DFT results

- C5H4N2O3Se2 (P-1): r2SCAN+D3(BJ) computed Eg 2.26 eV
- GeIrMnMo (F-43m): r²SCAN (remark: doubtful) density of electronic states g(E) within roughly 0.2 eV on either side of the Fermi level 0.314 states/eV per atom, avg. Fermi velocity vF 3.214 10⁵ m/s, spin polarization near the Fermi level 80.20 %, GH 96.93 GPa, aggregate Young's modulus Y (VRH) 252.6 GPa, second-order elastic constant C11 317.4 GPa
- Mg3O8Si2Sn (C2/m), (100) plane strained biaxially by +1%: r²SCAN hole effective mass mh* harmonically averaged over directions 2.408 m₀, E_strained − E_unstrained 1.401 meV per atom, direction-averaged in-plane stress σip (positive for tension) 1.983 GPa
- PtSe3TeZr (Cm): DFT-LDA (remark: doubtful: it includes the strain energy of another functional's geometry) formation energy from the elements -0.72 eV per atom
- AsLa2N (P4/mmm): r2SCAN-L computed Eg 0.00 eV
- Pb4SeSn4Te7 (R3m), under an applied pressure of 3 GPa: r²SCAN atomic volume 31.0 Å³ per atom
- Au4Pd5 (C2/m): GGA-PBEsol density of electronic states g(E) within roughly 0.2 eV on either side of the Fermi level 1.036 states/eV per atom
- AlCo2InO8 (P-1), in the ferromagnetic phase: GGA-PBEsol density of electronic states g(E) within roughly 0.4 eV on either side of the Fermi level 0.527 states/eV per atom, spin polarization near the Fermi level -53.85 %, max. atomic spin moment ms 0.951 μ_B
- tetragonal strontium nickel tungstate, uniaxially strained by +2% along [001]: mBJ (remark: doubtful) electron effective mass 1.93 m₀
- CuFeP2Sr2 (P-6m2): r²SCAN (remark: not the ground state) net magnetic moment μ 0.52 Bohr magnetons per atom
- rhombohedral ZnIn2S4 (R3m): r2SCAN+D3(BJ) formation energy from the elements -0.81 eV per atom
- CoNiSn (F-43m): MS-PBEl (remark: not the ground state; doubtful) formation energy from the elements 0.15 eV per atom
- Cu2NiSn4 (C2/m): PET-OMat-S (machine-learned potential) B0 79 GPa
- Cr7Ge (Pm-3): HISS computed Eg 0.00 eV
- AlB2-type titanium diboride, uniaxially strained by +1.2% along [11-20]: v2-sregTM density of electronic states g(E) within roughly 0.2 eV on either side of the Fermi level 0.134 states/eV per atom
- La4O8Pt (Cmmm): r²SCAN formation energy from the elements -2.92 eV per atom
- Cl6NS2Sb (Immm), under an applied pressure of 4 GPa: r2SCAN+D3(BJ) atomic volume 21.7 Å³ per atom; vs measured: Cl6NS2Sb (Immm) at ambient pressure: volume = 26.22 Å³/atom (diffraction)
- Cl5MoORb2 (I4mm), constrained to the Cs2MoOCl5 lattice: HSE mean nearest-neighbour (NN) spacing 2.537 Å, mean distance d_avg of the 12 nearest atoms from the Rb site 3.712 Å
- Al4CoCu2 (C2/m): HISS density of electronic states g(E) within roughly 0.2 eV on either side of the Fermi level 0.292 states/eV per atom
- Al2S3 (aluminium sulfide) (I4_1md): GGA-PBEsol B0 31 GPa
- ScGeBiTe4, sheet: r²SCAN (remark: doubtful) ionization potential (IP) 6.02 eV
- AgFeNi2 (P4/mmm): GGA-PBEsol theoretical density 9.590 g/cm3, mean nearest-neighbour (NN) spacing 2.481 Å, cell parameter a 2.626 Å, c-axis length 7.056 Å, mean distance d_avg of the 12 nearest atoms from the Ni site 2.586 Å
- FePtRh (I4mm): GGA-PBEsol (remark: not the ground state) longitudinal wave speed cL in a polycrystal 5.127 km s⁻¹, polycrystalline transverse sound velocity 2.757 km s⁻¹, Debye characteristic temperature from elastic data 386.6 K
- C4H6Cl10Si4 (P-1), under an applied pressure of 2 GPa: HSE06+D3(BJ) min. optical phonon freq. at Γ (imag. as negative) 55.99 1/cm
- Co7Ni5 (Pmm2): HSE12s density of electronic states g(E) within roughly 0.4 eV on either side of the Fermi level 0.252 states/eV per atom, spin polarization near the Fermi level -22.27 %, max. atomic spin moment ms 2.237 μ_B
- As2CeK3S8 (P2_1/c): MACE-MPA-0 (machine-learned potential) (remark: without LO-TO splitting) ω_max(Γ) 406 1/cm
- LiAgB2S4 (I-4): r²SCAN electron effective mass 0.44 m₀
- Hf2PtS2Se4 (Cm), +2% uniaxial strain along [001], other dimensions held: evGW0@r2SCAN computed Eg 1.83 eV
- CaCu6As2 (P4/mmm), +2.25% shear strain between [110] and [001]: CHGNet 0.3.0 (machine-learned potential) (remark: doubtful: it relaxed to a cell whose proportions differ from the given one's by over 8%) E_strained − E_unstrained 0.784 meV per atom, τ_shear 0.688 GPa
- CaO8SrY4 (Amm2): GGA-PBEsol atomic volume 14.2 Å³ per atom
- Co2O8Ti3 (C2/m): GGA-PBEsol atomic volume 10.4 Å³ per atom
- FNa3Te (Pm-3m), (001) plane strained biaxially by +0.5%: GGA-PBEsol E_strained − E_unstrained 0.113 meV per atom, direction-averaged in-plane stress σip (positive for tension) 0.336 GPa